DFT-r2SCAN predicts that PrMo2Si2C (space group P4/mmm) (remark: 4f moments left out) has a magnetization M of 0.00 μB per atom.
DFT-r2SCAN gives NaCrTe2 (space group R-3m, rhombohedral) a mean atomic volume of 26.4 A^3/atom.
rev-vdW-DF2 gives Ti2CdH2 (space group I4/mmm, tetragonal) a mean atomic volume of 11.6 A^3/atom.
r²SCAN+rVV10 gives Ag2SnBr2F4 (space group I4/mmm, tetragonal) a density of 5.58 g/cc, a decomposition energy ΔE_d (compound minus competing phases) of 68 meV atom⁻¹ and an E_coh of 3.42 eV per atom.
DFT-r2SCAN predicts that Li6Ca3(BO3)4 (space group P312, trigonal) has a magnetization M of 0.00 μB per atom.
r²SCAN+rVV10 predicts that Cu2PdCl4 (space group P21/c, monoclinic) has a mean atomic volume of 20.0 A^3/atom.
r²SCAN+rVV10 gives Pt3Au (space group R-3m, rhombohedral) a mean atomic volume of 15.6 A^3/atom.
DFT-r2SCAN predicts that Ba3Y4O9 (space group R3) has a density of 5.55 g/cc and an E_coh of 6.48 eV per atom.
r²SCAN+rVV10 predicts that GeSbO3Br (space group R3m, rhombohedral) has a density of 3.90 g/cc, a decomposition energy ΔE_d (compound minus competing phases) of 185 meV atom⁻¹ and an E_coh of 4.15 eV per atom.
DFT-r2SCAN gives RbPaF6 (space group Cmme, orthorhombic) a density of 4.96 g/cc, a decomposition energy ΔE_d (compound minus competing phases) of -37 meV atom⁻¹ and an E_coh of 5.45 eV per atom.
DFT-PBE predicts that tetragonal CsAuCl3 (space group I4/mmm) has a mean atomic volume of 33.0 A^3/atom. In the lab, it shows a volume of 30.49 Å³/atom (diffraction).
r²SCAN+rVV10 predicts that RbInSe2 (space group C2/c) has a density of 4.49 g/cc, a decomposition energy ΔE_d (compound minus competing phases) of -60 meV atom⁻¹ and an E_coh of 3.34 eV per atom.
DFT-r2SCAN predicts that Rb2NaPbAs2 (space group Ibam, orthorhombic) has a mean atomic volume of 33.3 A^3/atom.
DFT-r2SCAN predicts that GdMg7 (space group Fm-3m, cubic) has a B_0 of 38 GPa.
r²SCAN+D4 predicts that Ti6O3Te4I2 (space group Immm, orthorhombic) has a formation energy of -1.66 eV per atom.
r²SCAN+U gives MgFeO3 (space group R3, rhombohedral) a mean atomic volume of 9.9 A^3/atom.